DFT results

- Bi₃Se₄ (No. 166): PBE+D3(BJ) ΔHf -0.33 eV atom⁻¹; vs expt.: formation enthalpy -204.5 kJ/mol (powder, 298 K, EMF of concentration cells)
- TaSiC₂ (No. 156): PET-OMAD-S (machine-learned potential) ΔHf 0.00 eV atom⁻¹
- shandite Pb₂Ni₃S₂: AM05 ΔHf -0.33 eV atom⁻¹
- Ti4CN (I-4m2): GGA-PBEsol ΔHf -1.07 eV atom⁻¹
- Al₃GaSb₃As (No. 38): r2SCAN+D3(BJ) (remark: doubtful: it includes the strain energy of another functional's geometry) ΔHf -0.27 eV atom⁻¹
- GaInAlAs₃ (No. 9): GGA-PBEsol ΔHf -0.31 eV atom⁻¹
- AlGaS₃ (No. 8): PET-OMAD-S (machine-learned potential) ΔHf -0.84 eV atom⁻¹
- YCl₃ (No. 176): GGA-PBE ΔHf -2.31 eV atom⁻¹; vs expt.: YCl3 (C2/m): formation enthalpy -974.3 kJ/mol (298 K)
- Al₄In₈P₁₀SbAs (No. 8): revPBE (remark: doubtful: it includes the strain energy of another functional's geometry) ΔHf -0.32 eV atom⁻¹
- VHfO₄ (No. 7): PW91 (remark: doubtful: it includes the strain energy of another functional's geometry) ΔHf -3.01 eV atom⁻¹
- Al₅Ni₂PtRu₂ (No. 123): GGA-PBEsol ΔHf -0.72 eV atom⁻¹
- RbCsGe₂Cl₆ (No. 6): GGA-PBE (remark: doubtful: it includes the strain energy of another functional's geometry) ΔHf -1.35 eV atom⁻¹
- ReMoS₂Te₂ (No. 8): PBE+D3(BJ) ΔHf -0.37 eV atom⁻¹
- Ni2B (I4/mcm): r²SCAN ΔHf -0.29 eV atom⁻¹; vs expt.: formation enthalpy -63.8 kJ/mol (tetragonal, 298 K)
- ZrTa2C3 (Immm): vdW-DF-cx (remark: doubtful: it includes the strain energy of another functional's geometry) ΔHf -0.87 eV atom⁻¹
- MgCd2ZnO4 (P3m1): GGA-PBEsol ΔHf -1.51 eV atom⁻¹
- BiSbTeSe₂ (No. 160): LDA ΔHf -0.28 eV atom⁻¹
- Pb₂ZrHfBa₄O₁₂ (No. 139): SevenNet-l3i5 (machine-learned potential) ΔHf -2.50 eV atom⁻¹
- tetradymite-type Sb₂SeTe₂: LDA (remark: doubtful: it includes the strain energy of another functional's geometry) ΔHf -0.18 eV atom⁻¹
- HgAs₂O₆ (No. 162): r²SCAN ΔHf -1.18 eV atom⁻¹
- Ti₂ZrHfO₈ (No. 6): revTPSS (remark: doubtful: it includes the strain energy of another functional's geometry) ΔHf -3.20 eV atom⁻¹
- Nb₂Ta₂ZrHfN₆ (No. 8): r²SCAN (remark: doubtful: it includes the strain energy of another functional's geometry) ΔHf -1.46 eV atom⁻¹
- MoReS4 (Cm), sheet, 1 layer: PBE+D3(BJ) ΔHf -0.60 eV atom⁻¹
- Pb₂Cu₄Zr₃ (No. 189): GGA-PBEsol ΔHf -0.13 eV atom⁻¹
- Ca₄Cd₄As₃PCl₄ (No. 187): GGA-PBE ΔHf -1.07 eV atom⁻¹
- Pt₃Ti₃Ge₂Si (No. 119): GGA-PBE ΔHf -0.88 eV atom⁻¹
- Mo₃TiC₂N₂ (No. 164): MACE-MPA-0 (machine-learned potential) ΔHf -0.45 eV atom⁻¹
- chalcopyrite CdGeAs₂: r²SCAN ΔHf -0.15 eV atom⁻¹; vs expt.: formation enthalpy -64.8 kJ/mol
- NiAs-type CuSn: r²SCAN (remark: doubtful: it includes the strain energy of another functional's geometry) ΔHf 0.01 eV atom⁻¹
- monoclinic NbYO₄: GGA-PBEsol ΔHf -3.26 eV atom⁻¹
- Pt₃Co₂Ru₂Ge₂Si₂ (No. 156): optB86b-vdW (remark: doubtful: it includes the strain energy of another functional's geometry) ΔHf -0.18 eV atom⁻¹
- VHfTe₄ (No. 10), atomically thin sheet, 1 layer: vdW-DF-cx (remark: doubtful: it includes the strain energy of another functional's geometry) ΔHf -0.43 eV atom⁻¹